Computed values

With DFT (PBEsol), we obtain for Zn4SSeTe2 (Cm) (+3% uniaxial strain along [010]) a volume of 24.5 Å³/atom.
With DFT (PBEsol), we obtain for trigonal AlGeP (No. 156) a volume of 21.3 Å³/atom.
Calculations on rhombohedral AuSn$_{2}$ (No. 166) with HISS (remark: doubtful) yield a volume of 25.0 Å³/atom. As measured, AuSn2 (Pbca) has a volume of 23.88 Å³/atom (diffraction).
Calculations on orthorhombic LuNO$_{2}$Ti (No. 24) with r2SCAN+D3(BJ) yield a volume of 11.1 Å³/atom.
With DFT-LDA, we obtain for tetragonal In$_{5}$Mg$_{2}$Ni$_{4}$Sn (No. 111) a volume of 18.5 Å³/atom.
Calculations on Zr2N2O (I4/mmm) with PET-OMAD-S (machine-learned potential) yield a volume of 17.5 Å³/atom.
Calculations on cubic Al$_{4}$Mn (No. 229) with PET-OMat-S (machine-learned potential) yield a volume of 17.7 Å³/atom.
Calculations on tetragonal AgCoGa$_{2}$Ni$_{4}$ (No. 139) with DFT (PBEsol) yield a volume of 11.9 Å³/atom.
Calculations on hexagonal calcium monotelluride (No. 194) with DFT (PBEsol) yield a volume of 31.6 Å³/atom. In experiments on CaTe (Fm-3m), the volume is 31.93 Å³/atom (diffraction).
With PET-OMAD-S (machine-learned potential), we obtain for Ga5As2Sb3 (I-4m2) a volume of 26.1 Å³/atom.
Calculations on tetragonal CGaLa$_{2}$Ni (No. 123) with r2SCAN meta-GGA yield a volume of 21.4 Å³/atom.
Calculations on tetragonal Al$_{3}$CoPt$_{2}$ (No. 123) with PET-OMAD-S (machine-learned potential) yield a volume of 13.3 Å³/atom.
With SevenNet-0 (machine-learned potential), we obtain for Ba8Ni3Pt (R-3m) a volume of 46.8 Å³/atom.
With DFT-LDA, we obtain for TiAl (Cmcm) a volume of 15.5 Å³/atom.
Calculations on monoclinic Ag$_{4}$GeS$_{4}$Se$_{2}$Si (No. 8) with HISS yield a volume of 23.0 Å³/atom.
Calculations on rhombohedral Mg$_{4}$O$_{3}$S$_{5}$ (No. 146) with MACE-MPA-0+D3(BJ) (machine-learned potential) yield a volume of 14.8 Å³/atom.
With DFT-LDA, we obtain for monoclinic CaMgO$_{6}$ScW (No. 8) a volume of 11.2 Å³/atom.
With HSE06 hybrid DFT, we obtain for tetragonal AlGeNi$_{5}$ (No. 123) (remark: doubtful: it relaxed to a cell whose proportions differ from the given one's by over 8%) a volume of 12.0 Å³/atom.
With MACE-MPA-0+D3(BJ) (machine-learned potential), we obtain for trigonal GeSn (No. 156) a volume of 28.0 Å³/atom.
Calculations on tetragonal GeSi$_{2}$ (No. 119) with PET-OMAD-S (machine-learned potential) yield a volume of 20.8 Å³/atom.
With rigid-ion Morse (force field), we obtain for rhombohedral aluminum(III) oxide (No. 148) a volume of 8.6 Å³/atom. When Al2O3 (R-3c) is measured, the volume is 8.50 Å³/atom (diffraction).
Calculations on triclinic Sc$_{2}$Se$_{3}$Te (No. 1) (-1.5% (010) biaxial strain) with DFT-LDA yield a volume of 23.6 Å³/atom.
Calculations on Mg6ZnGa (Pm-3) with MS-PBEl yield a volume of 20.8 Å³/atom.
With DFT (PBEsol), we obtain for trigonal dihafnium sulfide (No. 164) a volume of 18.8 Å³/atom.